Computed values

HSE06+D3 predicts that ordered Sb$_2$S$_{0.5}$Te$_{2.5}$ (space group C2/m, monoclinic) has a volume of 31 Å³/atom.
PET-OMat-S (machine-learned potential) predicts that ZnGa$_2$S$_2$TeSe (space group P1, triclinic) has a volume of 25 Å³/atom.
DFT (LDA) predicts that Rb$_2$ZrBr$_3$Cl$_3$ (space group Fmm2, orthorhombic) has a volume of 28 Å³/atom.
hybrid DFT (HSE06) gives LaNbO$_4$ (space group I4$_1$/a, tetragonal) a volume of 14 Å³/atom. When LaNbO4 (C2/c) is measured, the volume is 13.95 Å³/atom (diffraction).
DFT (PBEsol) gives LiBaInCl$_6$ (space group P312, trigonal) a volume of 27 Å³/atom.
DFT (r2SCAN) predicts that Pd$_5$Au (space group P4/mmm, tetragonal) has a volume of 15 Å³/atom.
DFT (r2SCAN) gives SrFeRuO6 (space group P312) a volume of 13 Å³/atom.
DFT (PBEsol) predicts that Cd4ZnSSe4 (space group R3m) has a volume of 26 Å³/atom.
DFT (PBEsol) predicts that Sr$_2$Pt$_2$In (space group C2/c, monoclinic) has a volume of 24 Å³/atom. Experiment gives it a volume of 24.86 Å³/atom (diffraction).
rVV10 gives W2S3Te (space group P2/m) a volume of 21 Å³/atom.
hybrid DFT (HSE06) predicts that Ag2In2GaSn3 (space group C222) (remark: doubtful: it relaxed to a cell whose proportions differ from the given one's by over 8%) has a volume of 24 Å³/atom.
DFT (r2SCAN) gives Zr$_2$Ti$_2$BiSb (space group I4mm, tetragonal) a volume of 21 Å³/atom.
hybrid DFT (HSE06) predicts that HgZn2Te3 (space group I-4m2) has a volume of 31 Å³/atom.
DFT (r2SCAN) gives Ga$_2$SbS$_4$ (space group I4/m, tetragonal) a volume of 24 Å³/atom.
PET-OMat-S (machine-learned potential) predicts that CsRbNiCl$_5$ (space group Imm2, orthorhombic) has a volume of 33 Å³/atom.
DFT (PBEsol) predicts that Cs$_5$CuSb$_2$ (space group R-3m, rhombohedral) has a volume of 42 Å³/atom.
SevenNet-0 (machine-learned potential) gives BaAg$_2$Sb$_2$ (space group P4/nmm, tetragonal) a volume of 28 Å³/atom.
DFT (r2SCAN) gives Hf5Zn (space group P4/mmm) a volume of 21 Å³/atom.
PET-MAD-S 1.6+D3(BJ) (machine-learned potential) gives Ba$_4$TeSeH$_4$ (space group Cmmm, orthorhombic) a volume of 25 Å³/atom.
DFT (PBEsol) predicts that BiSbV2O8 (space group I-4) has a volume of 12 Å³/atom.
DFT (PBEsol) predicts that BaAlGeF (space group P4/nmm) has a volume of 21 Å³/atom.
HSEsol predicts that ordered Na$_{0.5}$Li$_{0.5}$BC (space group Pmm2, orthorhombic) has a volume of 9 Å³/atom.
DFT (PBEsol) predicts that HfWPd$_2$Si$_2$ (space group Pmn2$_1$, orthorhombic) has a volume of 15 Å³/atom.
DFT (r2SCAN) gives Zr$_4$Ta$_4$Rh (space group I4/mmm, tetragonal) a volume of 19 Å³/atom.
DFT (r2SCAN) gives ordered Al$_{1.25}$Ga$_{0.75}$NP (space group P1, triclinic) a volume of 15 Å³/atom.
MACE-MPA-0 (machine-learned potential) gives Ta$_5$Mo$_4$Ni (space group P4/mmm, tetragonal) a volume of 16 Å³/atom.
DFT (PBEsol) gives CaNbGe (space group I4/mmm, tetragonal) a volume of 21 Å³/atom.
DFT (r2SCAN) predicts that Cs2Zn2STe2 (space group C2/m) has a volume of 34 Å³/atom.
PET-OMAD-S (machine-learned potential) gives Rb$_2$AuBr$_4$ (space group P4/mmm, tetragonal) a volume of 36 Å³/atom.
DFT (PBEsol) gives SrCuBiS$_3$ (space group P2$_1$/m, monoclinic) a volume of 23 Å³/atom.
MACE-MPA-0 (machine-learned potential) gives Th2NBiS (space group I-4m2) a volume of 25 Å³/atom.
DFT (r2SCAN) gives YInS$_2$ (space group R3m, rhombohedral) a volume of 26 Å³/atom.